DFT results

We ran PBE on Sn$_{2}$O in P$\bar{3}$m1 and found that its mean atomic volume is 21 Å³ per atom.
We ran LDA+SOC on MoW$_{2}$ in P$\bar{3}$m1 (on the lattice of TiW2) and found that its DOS within ~0.2 eV of E$_{F}$ is 0.508 states/eV per atom and its average electron speed at the Fermi level is 7.565 10⁵ m/s.
When B$_{2}$AlPSb$_{2}$ in I$\bar{4}$m2 is calculated with PBEsol (remark: without LO-TO splitting), the highest phonon wavenumber at q = 0 (without LO–TO splitting) is 597 cm⁻¹.
When NbMo$_{5}$Pt$_{2}$ in P$\bar{4}$m2 is calculated with PET-OMat-S (machine-learned potential), the mean atomic volume is 16 Å³ per atom.
When HfSiC$_{2}$ in R3m (+2% uniaxial strain along [0001]) is calculated with r2SCAN, the mean atomic volume is 13 Å³ per atom.
When rock salt calcium selenide (-1% biaxial strain in the (001) plane) is calculated with GW (G0W0@PBEsol), the calculated band gap is 3.5 eV. Experimentally, unstrained CaSe (NaCl type, Fm-3m) has a band gap of 3.85 eV (single crystal, 2 K, indirect, X conduction band to Γ valence band).
We ran r2SCAN on Zr$_{2}$Mo$_{2}$CN in I$\bar{4}$m2 and found that its heat of formation is -0.5 eV atom⁻¹.
We ran PBEsol on Zn$_{2}$STe in P3m1 (-2% biaxial strain in the (0001) plane) and found that its length of lattice vector a is 3.955 Å, its unit-cell parameter c is 6.724 Å, its crystallographic density D$_{x}$ is 5.295 g/cc, its average nearest-neighbor distance is 2.382 Å, its distance from tellurium to the closest atom in its first coordination shell is 2.543 Å and its first-shell Te bond distance (max.) is 2.625 Å.
When 2H-silicon carbide (+0.5% biaxial strain in the (10-10) plane) is calculated with Tersoff (force field), the mean atomic volume is 10 Å³ per atom. In the lab, unstrained SiC (P63mc) shows a volume of 10.34 Å³/atom (diffraction).
When B2 LiMg in Pm-3m is calculated with LAK, the mean atomic volume is 20 Å³ per atom.
We ran HSE06@PBE on zinc-blende CdTe in F-43m (+3.6% biaxial strain in the (001) plane, other dimensions held) and found that its calculated min. direct gap is 1.125 eV. When unstrained CdTe (zinc blende, F-43m) is measured, the band gap is 1.5 eV.
We ran rev-vdW-DF2 on BN (boron nitride) in P$\bar{6}$m2 (-1% biaxial strain in the (0001) plane) and found that its stiffness matrix element C11 is 940.8 GPa, its stiffness matrix element C12 is 238.8 GPa, its stiffness matrix element C13 is 4.87 GPa, its stiffness matrix element C33 is 35.61 GPa and its stiffness matrix element C44 is 0.10 GPa.
We ran PET-OMAD-S (machine-learned potential) on Ga$_{2}$NP in R3m and found that its bulk modulus B is 108 GPa.
When LiIn$_{2}$Ge in Fm$\bar{3}$m is calculated with PET-MAD-S 1.6 (machine-learned potential), the mean atomic volume is 22 Å³ per atom.
We ran PBEsol on CaWO4 in I41/a and found that its Hill-averaged shear modulus G$_{H}$ is 28.53 GPa, its modulus of elasticity (Hill average) is 76.65 GPa, its stiffness matrix element C11 is 142.5 GPa, its stiffness matrix element C12 is 70.48 GPa and its stiffness matrix element C13 is 45.91 GPa. Experiment gives it a shear modulus of 37.23 GPa (tetragonal, 293 K, Hill average of single-crystal elastic constants), a Young's modulus of 96 GPa, a C11 of 143 GPa (single crystal, 293 K), a C12 of 55.4 GPa (single crystal, 293 K) and a C13 of 50.4 GPa (single crystal, 293 K).
When cubic strontium chloride (+1% biaxial strain in the (001) plane) is calculated with PET-OMat-S (machine-learned potential) (remark: without LO-TO splitting), the highest phonon wavenumber at q = 0 (without LO–TO splitting) is 172 cm⁻¹.